Calculated properties

| compound | symmetry | case | experimental value | theory | remark | result |
|---|---|---|---|---|---|---|
| SnWS2Se2 | P-6m2, #187 | - | - | HSE06 | - | mean electron mass 0.53 m_e |
| Cd2SnSiBi4 | I-42m, #121 | - | - | SG4 | - | energy of formation 0.3 eV/atom |
| Ag8Al intermetallic | I4/mmm, #139 | biaxially strained by +1.5% in the (110) plane | - | EAM (force field) | - | volume 17 Å³/atom |
| Sr2PbO4 | P21/m | at 4 GPa | Sr2PbO4 (Pbam) at ambient pressure: volume = 15.47 Å³/atom (diffraction) | r²SCAN | - | volume 17 Å³/atom |
| Cd2PbS2Te | P3m1, #156 | - | - | PET-OMat-S (machine-learned potential) | - | lowest optical phonon at the zone centre (negative if imaginary) 19.36 cm⁻¹ |
| MgTe (magnesium telluride) | P42/mnm, #136 | - | - | PBEsol | - | lowest optical phonon at the zone centre (negative if imaginary) 12.54 cm⁻¹ |
| VAu | P4/nmm | at 16 GPa | - | LDA | - | net moment 0.0 μB/atom |
| KTlPdCl3Br | Pm, #6 | - | - | rVV10 | - | volume 30 Å³/atom |
| Mn3Fe5 intermetallic | R32, #155 | - | - | AM05 | - | density of states within about 0.2 eV of the Fermi level 1.827 states/eV per atom; spin polarisation near the Fermi level 13.25 %; largest spin moment on one atom 2.566 μB |
| Hf2ZrVN2 (hafnium zirconium vanadium nitride) | Pm, #6 | - | - | PBEsol | - | phonon-limited resistivity at 300 K 38 μΩ cm |
| Au2CdI4 (gold cadmium iodide) | P-42m, #111 | - | - | HSE06 | - | energy of formation -0.4 eV/atom |
| CaLaCuGa intermetallic | F-43m, #216 | - | - | PET-OMat-S (machine-learned potential) | - | energy of formation -0.3 eV/atom |
| SO2 | P21, #4 | - | SO2 (Aea2): highest zone-centre phonon = 1322 cm⁻¹ (infrared absorption) | CHGNet 0.3.0+D3(BJ) (machine-learned potential) | without LO-TO splitting | top optical phonon 1191 cm-1 |
| MgPd2O3 | Immm | - | - | PBEsol+DMFT | - | largest lasting moment of a d shell in the paramagnet 1.602 μB; largest instantaneous moment of a d shell 1.703 μB |
| TeAsBr | P63mc, #186 | - | - | LDA | - | mean electron mass 0.21 m_e |
| HfNiCuIn intermetallic | F-43m, #216 | - | - | MS1 | - | density of states within about 0.2 eV of the Fermi level 0.402 states/eV per atom; mean Fermi velocity 4.669 10⁵ m/s |
| Al2S3 (aluminum sulfide) | R-3, #148 | - | Al2S3 (wurtzite): band gap = 4.1 eV (298 K) | HSE06 | - | calculated band gap 3.2 eV |
| NiSi2 (nickel silicide) | P4/mmm, #123 | - | NiSi2 (Fm-3m): formation enthalpy = -87 kJ/mol | rVV10 | - | energy of formation -0.1 eV/atom |
| Cs2SnClBr5 | I4mm | - | - | HSE06 | - | lowest optical phonon at the zone centre (negative if imaginary) 22.69 cm⁻¹ |
| BiSbS2F2 | Pmn21, #31 | - | - | r²SCAN+D3(BJ) | doubtful: the cell and its end members may not have kept one structure | energy of mixing from BiSF and SbSF in the Pnma structure 5.032 meV/atom |
| Pd4AgAu3 intermetallic | R-3m, #166 | - | - | HISS | - | density of states within about 0.4 eV of the Fermi level 0.371 states/eV per atom; energy of mixing from PdAg and PdAu in the R-3m structure -12.22 meV/atom |
| MnCo4Pd intermetallic | P2/m, #10 | - | - | PET-OMat-S (machine-learned potential) | - | volume 12 Å³/atom |
| VAu5 intermetallic | P2/m, #10 | - | - | PBEsol | - | volume 17 Å³/atom |
| InAlPAs | P3m1 | at 3 GPa | - | PBEsol | - | lowest optical phonon at the zone centre (negative if imaginary) 51.97 cm⁻¹; mean lattice thermal conductivity at 300 K 26.24 W/(m K); lattice thermal conductivity across the c axis at 300 K 27.15 W/(m K); lattice thermal conductivity along the c axis at 300 K 24.43 W/(m K); mean lattice thermal conductivity at 300 K with a single isotope of each element 26.31 W/(m K) |
| AuIn2SnBi intermetallic | P3m1, #156 | - | - | r²SCAN | without LO-TO splitting | top optical phonon 133 cm-1 |
| ordered In0.25Al0.75N | Pm, #6 | biaxially strained by +1% in the (010) plane | - | MGGAC | - | calculated smallest direct gap 2.737 eV |
| ZnBeSe2 (zinc beryllium selenide) | I-42d, #122 | shear strain of +3% between the [110] and [001] directions | - | r²SCAN | - | energy relative to the unstrained cell 2.982 meV/atom; shear stress 1.611 GPa |
| cubic BAs | F-43m, #216 | under 12 GPa pressure | BAs (F-43m) at ambient pressure: smallest direct gap = 4.12 eV (298 K, ellipsometry) | AM05 | - | calculated smallest direct gap 3.325 eV |
| RuCo2Ag intermetallic | P3m1, #156 | under 9 GPa pressure | - | PBEsol | - | volume 12 Å³/atom |
| AlGa2PAs2 | I-4m2, #119 | uniaxial strain ε = +2% along [100] | - | HSE06 | - | calculated smallest direct gap 2.038 eV |
| SrMgPd2Zn2 | P-3m1 | - | - | HSE06 | - | density of states within about 0.2 eV of the Fermi level 0.359 states/eV per atom |
| Hf2NbIn | Cmmm | - | - | MACE-MPA-0 (machine-learned potential) | - | volume 21 Å³/atom |